Computed values

At the PBE level, the niobium tantalum silicide NbTa2Si6 in C222 (fixed NbV2Si6 cell) shows a calculated E_gap of 0.00 eV.
As measured, PbZr0.5Ti0.5O3 (alloy) has a bulk modulus of 76 GPa (ceramic, sample possibly porous). According to MACE-MPA-0 (machine-learned potential), the lead zirconium titanium oxide Pb2ZrTiO6 in Pmm2 (remark: doubtful: it relaxed to a cell whose proportions differ from the given one's by over 8%) has a bulk elastic modulus of 64 GPa.
At the PBEsol level, ordered Zr0.5Ti0.5S2 in I-4m2 (biaxially strained by +1% in the (110) plane) shows an out-of-plane strain normal to (110) of -0.800 %.
In the lab, SiO2 (P42/mnm) shows an optical gap of 8.75 eV (single crystal, 290 K, optical absorption threshold). According to PBEsol, SiO2 in P213 has a calculated E_g (direct) of 5.627 eV.
At the rev-vdW-DF2 level, Ti2PtSe2Te4 in P3m1 (uniaxial strain ε = -1.5% along [11-20]) shows a unit-cell edge length c of 18.14 angstrom, a ρ of 7.068 g/cm^3, a ⟨d_NN⟩ of 2.656 angstrom, a smallest first-neighbour distance of selenium of 2.573 angstrom, a first-shell Se bond distance (max.) of 2.593 angstrom and an average transverse strain of 0.562 %.
According to LDA, BaFCl in F-43m (fixed SrFCl cell) has a calculated E_gap of 6.30 eV.
According to PBEsol, the lanthanum yttrium aluminum oxide LaYAl2O6 in P4/mmm (remark: without LO-TO splitting) has a top zone-centre optical mode of 784 cm⁻¹.
At the PBE+D3(BJ) level, Al2TeSe in R3m shows a lowest Γ-point phonon frequency excluding acoustic modes (imaginary reported as negative) of 54.42 cm⁻¹.
According to GFN1-xTB (tight binding), ordered Hf0.25Ti0.75O2 in C222 (external pressure of 8 GPa) (remark: doubtful) has an electron effective mass m* of 1.03 m₀.
According to LDA, the lutetium tantalum oxide LuTaO4 in I-4m2 has a reciprocal of the direction-averaged inverse hole effective mass of 2.542 m₀.
According to r2SCAN, ordered Ge0.75Si0.25 in C2/m (uniaxial strain ε = +2% along [001]) has a strain-induced change in total energy of 3.979 meV/atom and an axial stress under uniaxial loading (tensile positive) of 2.872 GPa.
At the HSEsol level, Rb2TiCl4Br2 in Imm2 shows a calculated E_g (direct) of 2.712 eV.
According to PBE0@PBE, the zirconium chloride ZrCl4 in P2/c (-4.5% axial strain along [010] at fixed cross-section) has a calculated E_gap of 5.76 eV.
In the lab, unstrained AgTaO3 (perovskite type) shows a density of 9.244 g/cm³ (X-ray cell volume). At the PBEsol level, the silver tantalum oxide AgTaO3 in Pm-3m (biaxially strained by +4.5% in the (001) plane) shows a ρ of 8.407 g/cm^3, a ⟨d_NN⟩ of 2.173 angstrom, a smallest first-neighbour distance of oxygen of 1.945 angstrom, a first-shell O bond distance (max.) of 2.068 angstrom and an out-of-plane strain normal to (001) of -1.719 %.
In the lab, Si3N4 (Fd-3m) shows a band gap of 4.8 eV (cubic spinel, powder, soft X-ray absorption and emission spectroscopy). According to HSE06@PBE, γ-Si3N4 has a calculated E_gap of 4.75 eV.
According to vdW-DF2, IrRhCo2 intermetallic in R-3m has an E_form of 0.07 eV per atom.
In the lab, Ca2Ta2O7 (monoclinic weberite polytype) shows a static permittivity of 22.6 (ceramic, microwave frequency, corrected for porosity). At the PBE level, the calcium tantalum oxide Ca2Ta2O7 in Fd-3m shows a static dielectric constant of 68.2.
At the LAK level, the zirconium tin selenide ZrSnSe4 in P-4m2 (fixed ZrSnS4 cell) shows a calculated E_gap of 0.00 eV.
At the PBE+D3(BJ) level, Ga6Al2TeSe7 in P3m1 (at 2 GPa) shows an electron effective mass m* of 0.33 m₀.
According to r2SCAN, Li2Ca in Fd-3m has an isotropic Poisson ratio (VRH) of 0.296, a polycrystalline longitudinal elastic wave velocity v_l of 4.993 km s⁻¹, a transverse acoustic velocity v_T in polycrystalline form of 2.689 km s⁻¹ and a Debye temperature Θ_D from the average sound velocity of 292.3 K.
According to PBE, the strontium copper tungsten oxide Sr2CuWO6 in I4/m (uniaxial strain ε = -3% along [100]) has a net spin moment of 0.08 Bohr magnetons per atom.
At the GW (G0W0@LDA) level, cubic perovskite CsMgF3 shows a calculated E_gap of 10.41 eV.
According to MACE-MPA-0 (machine-learned potential), Hf4WSi5 in R-3m has an E_form of -0.36 eV per atom.
At the MACE-MPA-0 (machine-learned potential) level, TaVCN in Pmm2 shows a bulk elastic modulus of 311 GPa.
According to SCAN, the lead zinc selenide Pb3ZnSe4 in R-3m (remark: doubtful: it includes the strain energy of another functional's geometry) has an E_form of -0.52 eV per atom.
According to SevenNet-0 (machine-learned potential), the magnesium cadmium zinc sulfide MgCdZn6S8 in P-42m has an E_form of -0.85 eV per atom.
At the PET-MAD-S 1.6 (machine-learned potential) level, ordered HfSi1.5Ge2.5 in R3m (remark: without LO-TO splitting) shows a top zone-centre optical mode of 394 cm⁻¹.
According to r2SCAN, Ti3W2Cu5 intermetallic in P3m1 (external pressure of 10 GPa) (remark: doubtful) has a unit-cell edge length c of 21.85 angstrom.
At the PBE+D3 level, In3AlN4 in Pm (-0.75% biaxial strain in the (100) plane) shows a reciprocal of the direction-averaged inverse hole effective mass of 0.213 m₀.
At the PBE level, the cadmium mercury zinc selenide CdHgZnSe3 in P3m1 shows a ρ of 6.077 g/cm^3, a ⟨d_NN⟩ of 2.589 angstrom, a unit-cell parameter a of 4.288 angstrom, a unit-cell edge length c of 10.56 angstrom and an average nearest-neighbor distance at the 4-coordinate Se site of 2.633 angstrom.
According to PET-MAD-S 1.6 (machine-learned potential), Al3P2As in P3m1 (remark: without LO-TO splitting) has a top zone-centre optical mode of 440 cm⁻¹.
At the r2SCAN level, Ti2MnFe in P4/mmm (remark: doubtful) shows a net spin moment of 0.20 Bohr magnetons per atom.